Simulation summary

Calculations on cubic SrSiO₃ [Pm3̄m, cubic] (-1% equibiaxial strain in (001)) with r²SCAN0 yield a mean atomic volume of 9.5 Å3/atom. As measured, unstrained SrSiO3 (C2/c) has a volume of 14.87 Å³/atom (293 K, diffraction).
Calculations on cubic HfIrCuIn [F4̄3m, cubic] with GGA-PBEsol yield a bulk modulus K of 178 GPa.
With GGA-PBEsol, we obtain for orthorhombic MgSn₂As₂ [Cmc2₁, orthorhombic] ([100] axis strained uniaxially by +2%) (remark: doubtful) an E_strain of 1.507 meV/atom.
With DFT-LDA, we obtain for cubic Zr₄BN₃ [Pm3̄m, cubic] (under 2 GPa) an average DOS within approximately ±0.2 eV of the Fermi level of 0.321 states/eV per atom.
Calculations on monoclinic Y₆As₂Sb₃Bi [C2/m, monoclinic] (-1% equibiaxial strain in (001)) with GGA-PBEsol yield an average DOS within approximately ±0.4 eV of the Fermi level of 0.169 states/eV per atom, an E_strain of 2.163 meV/atom and an average in-plane stress (σ_xx + σ_yy)/2 (tensile > 0) of -1.240 GPa.
Calculations on tetragonal AgSc₂AsSe₂ [I4̄m2, tetragonal] with r²SCANh yield a mean atomic volume of 27.8 Å3/atom.
With GGA-PBEsol, we obtain for monoclinic Zr₅Fe [C2/m, monoclinic] an a-axis lattice constant of 10.69 Å, a lattice parameter b of 3.254 Å, a c of 7.310 Å, a density ρ of 7.078 g/cc, a mean NN distance of 2.765 Å and a β (conventional cell) of 109.2 deg.
With evGW0@r²SCAN, we obtain for monoclinic Bi₂Sb₄SeTe₈ [Cm, monoclinic] (+3.6% equibiaxial strain in (001)) a calculated bandgap energy of 0.30 eV.